Simulation summary

indium phosphide (InP), slab model of the (110) surface, approx. thickness 10 Å, N instead of the outermost P; GGA-PBEsol; ionization energy 4.8 eV
cubic CsO4Cl, (001) slab, 8.1 Å thick layer; DFT-LDA; ionization energy 7.3 eV
Sb2Se2S, nanosheet; GGA-PBE (remark: doubtful); ionization energy 5.6 eV
SnSi2N4 in P2_1/m, monoclinic, (010) slab, 7.6 Å thick layer; rSCAN; ionization energy 5.8 eV
rhombohedral perovskite BiAlO3, (11-20) slab, 5.4 Å thick layer; HSE06@PBE; ionization energy 6.1 eV
sphalerite (zinc sulphide), (110) slab, 7.7 Å thick layer; HSE06@PBE; ionization energy 6.9 eV; vs experiment: ionisation energy = 7.5 eV ((110) face, photoemission)
silver perrhenate (AgReO4) in I4_1/a, tetragonal, (001) slab, 8.7 Å thick layer; GGA-PBE; ionization energy 7.5 eV
Hg2SeTe in P3m1, trigonal, (11-20) slab, 9.1 Å thick layer; GGA-PBE; ionization energy 5.3 eV